First-principles data

compound & space group & system & expt. & functional & remark & result \\
\hline
B33 NiTi & - & biaxially strained by -0.5% in the (001) plane & - & LDA & - & near-Fermi-level density of states (DOS, window half-width ≈ 0.2 eV) 0.724 states/eV per atom; avg. Fermi velocity vF 2.079 10⁵ m/s \\
CsScTe2 & P6_3/mmc & - & - & PBEsol & - & formation energy per atom -1.24 eV/atom \\
CoAu5 & Cmmm & - & - & HSE06 & not the ground state; without LO-TO splitting & ω_max(Γ) 159 cm^-1 \\
B20 RuGe & P213 & +2% uniaxial strain along [111] & - & BEEF-vdW & - & lowest zone-centre optic mode frequency (negative when imaginary) 113.9 cm^-1 \\
ScLa2Zn3 & P4/mmm & - & - & PET-MAD-S 1.6 (machine-learned potential) & - & lowest zone-centre optic mode frequency (negative when imaginary) 59.75 cm^-1 \\
2H-niobium(IV) selenide & - & (0001)-plane biaxial strain: +4.5%, cell clamped out of plane & - & mBEEF & - & near-Fermi-level density of states (DOS, window half-width ≈ 0.2 eV) 1.088 states/eV per atom \\
Be2Cd2Se3Te & Pm & - & - & PBEsol & - & effective mass of electrons 0.12 m₀ \\
NaPt2S3 & R-3m & - & - & r2SCAN0 & - & calculated band gap Eg 2.80 eV \\
Sr2Au2Zn3Si3 & C2 & - & - & HSE12+SOC & - & calculated band gap Eg 0.00 eV \\
Al4HfZrN4 & P2/m & - & - & LDA (VWN) & doubtful: it includes the strain energy of another functional's geometry & formation energy referenced to the R-3m phases of Al2ZrN2 and Al2HfN2 0.664 meV atom⁻¹ \\
Y2RhCdAl4 & Amm2 & - & - & MS2 & doubtful: it includes the strain energy of another functional's geometry & formation energy per atom -0.59 eV/atom \\
YAg2In4 & P4/mmm & - & - & PET-MAD-S 1.6 (machine-learned potential) & - & lowest zone-centre optic mode frequency (negative when imaginary) 55.61 cm^-1 \\
CaPbCdO2Cl2 & Cm & - & - & r2SCAN+rVV10 & doubtful & hole effective mass (harmonic mean over directions) 1.047 m₀ \\
Hf2VMo2 & R-3m & [11-20] axis strained uniaxially by +3.6% & - & r2SCAN & - & lowest zone-centre optic mode frequency (negative when imaginary) 118.8 cm^-1 \\
GeSi & Iba2 & - & - & LDA & - & near-Fermi-level density of states (DOS, window half-width ≈ 0.2 eV) 0.156 states/eV per atom \\
CuSiAsS & R3m & - & - & PBEsol & without LO-TO splitting & ω_max(Γ) 550 cm^-1 \\
Sc4Mo2AsTe & Cmmm & - & - & PET-OMat-S (machine-learned potential) & doubtful: it relaxed to a cell whose proportions differ from the given one's by over 8% & lowest zone-centre optic mode frequency (negative when imaginary) -103.6 cm^-1 \\
PtNi3 & R-3m & [1-100], [0001] shear strain component = +4.5% & unstrained Ni0.75Pt0.25 (alloy): saturation moment per atom 0.44 μB & HSE06 & doubtful: the cell isn't fully relaxed & net spin moment 0.77 Bohr magnetons per atom \\
orthorhombic perovskite lanthanum gallium oxide & - & - & band gap 4.4 eV (orthorhombic perovskite) & LDA & - & calculated minimum vertical band gap 3.784 eV \\
CsLi2As & Pmmn & - & - & PBEsol & doubtful & static dielectric constant 12.8 \\
ScZrRuCo & P4mm & - & - & r2SCAN & - & volume 16.2 Å^3/atom \\
Ba3SrAsSbBr2 & Pm & - & - & PBEsol & - & formation energy per atom -1.60 eV/atom \\
LiAuH2 & R-3m & -1.5% uniaxial strain along [0001] & - & PET-MAD-S 1.6 (machine-learned potential) & - & E(ε) − E(0) 0.592 meV atom⁻¹; uniaxial stress (tension positive) -1.245 GPa \\
GaB4As3PSb & P1 & -2.4% uniaxial deformation along [100], cell otherwise fixed & - & SevenNet-l3i5 (machine-learned potential) & - & E(ε) − E(0) 4.967 meV atom⁻¹; uniaxial stress (tension positive) -4.370 GPa \\
Hf3Ni & P4/mmm & - & - & MACE-MPA-0 (machine-learned potential) & - & B0 114 GPa \\
Cd7Se4Te3 & R3m & - & - & r2SCAN & - & formation energy per atom -0.53 eV/atom \\
TiMnPt2 & I4/mmm & - & - & AM05 & - & net spin moment 0.87 Bohr magnetons per atom \\
Hf3Ru6In2Ga & Immm & - & - & LDA (VWN) & - & calculated band gap Eg 0.00 eV \\
TaNiSi4 & R-3m & - & - & LDA & - & volume 14.3 Å^3/atom \\
Mg4Ag5PdSn2 & Cm & - & - & PBEsol & - & formation energy per atom -0.27 eV/atom \\
BeZnSeTe & R3m & [1-100] axis strained uniaxially by +4.5% & - & DSH & - & calculated minimum vertical band gap 2.468 eV \\
lithium niobite (LiNbO2) & - & biaxially strained by +1.6% in the (11-20) plane & unstrained LiNbO2 (P63/mmc): volume 9.66 Å³/atom (diffraction) & PBEsol & - & volume 9.7 Å^3/atom \\